Calculated properties

Q: What does r²SCAN give for orthorhombic CoNi₃Si₄V₄ (#25) (pressure: 2 GPa)?
A: The lattice parameter along the a axis is 3.791 Å, the b-axis lattice constant is 3.795 Å, the unit cell dimension c is 11.04 Å, the ρ is 5.763 g/cm3, the average nearest-neighbor distance is 2.303 Å and the smallest first-neighbour distance of vanadium is 2.282 Å.

Task: estimate the r²SCAN result for tetragonal SiSn (#82).
Answer: lattice parameter along the a axis 9.461 Å, unit cell dimension c 5.995 Å, ρ 4.543 g/cm3 and average nearest-neighbor distance 2.514 Å

Q: What does GGA-PBEsol give for cubic Ba₂IrO₆Zn (#225)?
A: The lattice parameter along the a axis is 8.055 Å, the ρ is 7.986 g/cm3 and the average nearest-neighbor distance is 2.139 Å.

Task: estimate the r²SCAN result for orthorhombic Ir₂SiZr (#63) (-0.75% isotropic strain within the (010) plane).
Answer: lattice parameter along the a axis 3.699 Å, b-axis lattice constant 9.722 Å, unit cell dimension c 6.862 Å, ρ 13.56 g/cm3, average nearest-neighbor distance 2.508 Å and smallest first-neighbour distance of zirconium 2.745 Å

Task: estimate the r²SCAN result for tetragonal IrRhSn₄ (#123).
Answer: lattice parameter along the a axis 4.502 Å, unit cell dimension c 6.352 Å, ρ 9.930 g/cm3 and average nearest-neighbor distance 2.753 Å

Task: estimate the r2SCAN+D3(BJ) result for hexagonal MoSe₈Ta₂W (#187).
Answer: lattice parameter along the a axis 3.377 Å, unit cell dimension c 25.92 Å, ρ 8.261 g/cm3, average nearest-neighbor distance 2.560 Å, smallest first-neighbour distance of tantalum 2.576 Å and largest Ta–ligand distance in the first coordination shell 2.577 Å

Q: What does r²SCAN give for tetragonal CuPdZr₂ (#123) (+2% uniaxial strain parallel to [110])?
A: The lattice parameter along the a axis is 3.366 Å, the unit cell dimension c is 6.347 Å, the ρ is 8.141 g/cm3, the average nearest-neighbor distance is 2.828 Å, the smallest first-neighbour distance of palladium is 2.866 Å and the largest Pd–ligand distance in the first coordination shell is 3.366 Å.

Q: What does GGA-PBEsol give for L21 AlCo₂Mn?
A: The lattice parameter along the a axis is 5.624 Å, the ρ is 7.461 g/cm3, the average nearest-neighbor distance is 2.435 Å, the smallest first-neighbour distance of aluminum is 2.435 Å and the largest Al–ligand distance in the first coordination shell is 2.435 Å.
As measured, it has a = 5.754 Å (polycrystal, X-ray diffraction).

Q: What does r2SCAN+D3(BJ) give for rhombohedral Te₈Ti₃Zr (#166)?
A: The lattice parameter along the a axis is 7.629 Å, the unit cell dimension c is 20.70 Å, the ρ is 5.995 g/cm3 and the average nearest-neighbor distance is 2.786 Å.

Task: estimate the r²SCAN result for monoclinic AlLa₂Pd₄Pt₂ (#12) (+1.2% uniaxial strain parallel to [001]).
Answer: lattice parameter along the a axis 9.861 Å, b-axis lattice constant 5.732 Å, unit cell dimension c 6.296 Å, ρ 10.81 g/cm3, average nearest-neighbor distance 2.626 Å and smallest first-neighbour distance of platinum 2.492 Å

Task: estimate the HSE result for tetragonal BeCd₄Se₅ (#82).
Answer: lattice parameter along the a axis 9.354 Å, unit cell dimension c 5.954 Å, ρ 5.441 g/cm3 and average nearest-neighbor distance 2.450 Å

Q: What does HSE give for orthorhombic HgLi₂S₂Se₂Si (#42)?
A: The lattice parameter along the a axis is 7.876 Å, the b-axis lattice constant is 8.040 Å, the unit cell dimension c is 11.26 Å, the ρ is 4.329 g/cm3 and the average nearest-neighbor distance is 2.302 Å.

Q: What does r²SCAN give for monoclinic As₅Ga₆P (#8) (-1% isotropic strain within the (010) plane)?
A: The lattice parameter along the a axis is 6.825 Å, the b-axis lattice constant is 12.01 Å, the unit cell dimension c is 6.824 Å, the ρ is 5.190 g/cm3, the average nearest-neighbor distance is 2.401 Å and the smallest first-neighbour distance of phosphorus is 2.362 Å.

Q: What does GGA-PBEsol give for tetragonal CuFeS₂ (#82) (+1.5% uniaxial strain parallel to [001])?
A: The lattice parameter along the a axis is 5.124 Å, the unit cell dimension c is 10.34 Å, the ρ is 4.490 g/cm3, the average nearest-neighbor distance is 2.210 Å, the smallest first-neighbour distance of sulfur is 2.193 Å and the largest S–ligand distance in the first coordination shell is 2.257 Å.
Measurements on unstrained CuFeS2 (I-42d) find a density of 4.2 g/cm³.

Task: estimate the GGA-PBEsol result for tetragonal Pb₃S₂Sn₃Te₄ (#99).
Answer: lattice parameter along the a axis 4.406 Å, unit cell dimension c 18.52 Å, ρ 7.170 g/cm3 and average nearest-neighbor distance 2.977 Å

Task: estimate the r²SCAN result for orthorhombic HgPb₃Se₂Te₂ (#65) (+2.4% isotropic strain within the (010) plane).
Answer: lattice parameter along the a axis 8.944 Å, b-axis lattice constant 12.85 Å, unit cell dimension c 4.457 Å, ρ 8.010 g/cm3, average nearest-neighbor distance 3.088 Å and smallest first-neighbour distance of tellurium 3.030 Å

Q: What does HSE06+D3 give for rhombohedral HfPtSe₆Sn (#146) (pressure: 2 GPa)?
A: The lattice parameter along the a axis is 6.396 Å, the unit cell dimension c is 17.78 Å, the ρ is 7.640 g/cm3, the average nearest-neighbor distance is 2.545 Å, the smallest first-neighbour distance of platinum is 2.510 Å and the largest Pt–ligand distance in the first coordination shell is 2.512 Å.

Q: What does GGA-PBEsol give for monoclinic O₈Pb₅S (#14) (+2% isotropic strain within the (001) plane)?
A: The lattice parameter along the a axis is 7.492 Å, the b-axis lattice constant is 11.90 Å, the unit cell dimension c is 11.38 Å, the ρ is 7.834 g/cm3, the average nearest-neighbor distance is 1.982 Å and the smallest first-neighbour distance of sulfur is 1.490 Å.
As measured, O8Pb5S (P21/c) has a = 7.297, b = 11.698, c = 11.498 Å (diffraction, on the paper's own axes). As measured, unstrained O8Pb5S (P21/c) has a density of 8.15 g/cm³.

Q: What does r2SCAN+D3(BJ) give for triclinic C₄H₆N₄O₃S₂ (#2)?
A: The lattice parameter along the a axis is 5.238 Å, the b-axis lattice constant is 8.815 Å, the unit cell dimension c is 9.225 Å, the ρ is 1.857 g/cm3 and the average nearest-neighbor distance is 1.223 Å.
Measurements on it find a = 5.282, b = 8.929, c = 9.352 Å (single crystal, 100 K, single-crystal X-ray diffraction, on the paper's own axes).

Q: What does r²SCAN give for La4IrRh3Au2 (Cm) (+0.75% uniaxial strain along [100])?
A: The lattice parameter along the a axis is 8.067 Å, the b-axis lattice constant is 7.859 Å, the unit cell dimension c is 7.619 Å, the ρ is 10.35 g/cm3, the average nearest-neighbor distance is 2.787 Å and the smallest first-neighbour distance of lanthanum is 2.886 Å.

Task: estimate the r²SCAN result for monoclinic AgNi₄PdSn₈ (#12).
Answer: lattice parameter along the a axis 17.98 Å, b-axis lattice constant 4.183 Å, unit cell dimension c 7.296 Å, ρ 8.542 g/cm3, average nearest-neighbor distance 2.615 Å and interaxial angle β in the conventional cell 97.59 °

Q: What does r²SCAN give for orthorhombic HfMoO₅ (#38) (pressure: 2 GPa)?
A: The lattice parameter along the a axis is 3.814 Å, the b-axis lattice constant is 3.827 Å, the unit cell dimension c is 13.28 Å, the ρ is 6.074 g/cm3 and the average nearest-neighbor distance is 1.894 Å.

Task: estimate the r²SCAN result for Ta4Au (Fmmm) (+0.8% biaxial strain in the (001) plane).
Answer: lattice parameter along the a axis 3.474 Å, b-axis lattice constant 4.605 Å, unit cell dimension c 22.52 Å, ρ 16.97 g/cm3, average nearest-neighbor distance 2.824 Å and smallest first-neighbour distance of gold 2.849 Å

Task: estimate the GGA-PBEsol result for tetragonal Fe₆Ni₂PdPt₃ (#123).
Answer: lattice parameter along the a axis 2.635 Å, unit cell dimension c 21.72 Å, ρ 12.60 g/cm3 and average nearest-neighbor distance 2.561 Å